{"formula": "Cs2Hg3I8", "sg": "Cm", "xc": "rev-vdW-DF2", "lattice constant a [Å]": 7.390, "lattice constant b [Å]": 21.960, "lattice constant c [Å]": 7.677, "cell angle β [degrees]": 110.47}
{"formula": "MoF5", "sg": "C2/m", "xc": "DFT-HSE06", "remark": "it relaxed far from the starting structure", "lattice constant a [Å]": 10.376, "lattice constant b [Å]": 14.674, "lattice constant c [Å]": 6.091, "cell angle β [degrees]": 87.48, "observed": "a = 9.65, b = 14.245, c = 5.31 Å (293 K, powder XRD, on the paper's own axes)"}
{"formula": "half-Heusler MnNiSb", "sg": "F-43m, #216", "xc": "r2SCAN0", "lattice constant a [Å]": 5.918, "observed": "a = 5.93 Å (single crystal)"}
{"formula": "chalcopyrite AgAlS2", "sg": "I-42d, #122", "xc": "SCAN", "lattice constant a [Å]": 5.703, "lattice constant c [Å]": 10.351, "observed": "a = 5.707, c = 10.28 Å (chalcopyrite, 298 K)"}
{"formula": "gray As", "sg": "R-3m, #166", "xc": "rev-vdW-DF2", "lattice constant a [Å]": 3.805, "lattice constant c [Å]": 10.603, "observed": "a = 3.77, c = 10.57 Å (A7, 298 K)"}
{"formula": "FeB-type ThSi", "xc": "r2SCANh", "lattice constant a [Å]": 7.934, "lattice constant b [Å]": 4.149, "lattice constant c [Å]": 5.927, "observed": "a = 7.88, b = 4.15, c = 5.89 Å (diffraction, on the paper's own axes)"}
{"formula": "alpha-quartz GeO2", "xc": "DFT-r2SCAN", "lattice constant a [Å]": 4.989, "lattice constant c [Å]": 5.678, "observed": "a = 4.982, c = 5.659 Å (hexagonal)"}
{"formula": "rutile-type MgH2", "xc": "rev-vdW-DF2", "lattice constant a [Å]": 4.508, "lattice constant c [Å]": 3.005, "observed": "a = 4.517, c = 3.021 Å (rutile, 298 K)"}
{"formula": "face-centered cubic Pb", "xc": "optB88-vdW", "lattice constant a [Å]": 5.024, "observed": "a = 4.951 Å (fcc, 298 K)"}
{"formula": "rock-salt NaF", "sg": "Fm-3m", "xc": "r2SCAN+D4", "lattice constant a [Å]": 4.586, "observed": "a = 4.6 Å"}
{"formula": "δ-AuSn", "sg": "P63/mmc", "xc": "PBE0", "lattice constant a [Å]": 4.368, "lattice constant c [Å]": 5.600, "observed": "a = 4.323, c = 5.517 Å (δ)"}
{"formula": "SrZrO3", "sg": "Pnma", "xc": "DFT-PBEsol", "lattice constant a [Å]": 5.815, "lattice constant b [Å]": 8.162, "lattice constant c [Å]": 5.758, "observed": "a = 5.817, b = 8.205, c = 5.796 Å (quoted experiment, on the paper's own axes)"}
{"formula": "calcite-type ZnCO3", "xc": "DFT (LDA)", "lattice constant a [Å]": 4.606, "lattice constant c [Å]": 14.549, "observed": "a = 4.64, c = 14.98 Å (G0_1 type)"}
{"formula": "2H-WSe2", "sg": "P63/mmc, #194", "xc": "SCAN", "lattice constant a [Å]": 3.295, "lattice constant c [Å]": 13.575, "observed": "a = 3.286 Å (2H)"}
{"formula": "Na2ZnSn2S6", "sg": "Fdd2, #43", "xc": "AM05", "lattice constant a [Å]": 13.040, "lattice constant b [Å]": 23.724, "lattice constant c [Å]": 7.384, "observed": "a = 12.951, b = 23.58, c = 7.285 Å (293 K, diffraction, on the paper's own axes)"}
{"formula": "columbite CoNb2O6", "xc": "r2SCAN+U", "lattice constant a [Å]": 14.157, "lattice constant b [Å]": 5.744, "lattice constant c [Å]": 5.046, "observed": "a = 14.148, b = 5.712, c = 5.045 Å (diffraction, on the paper's own axes)"}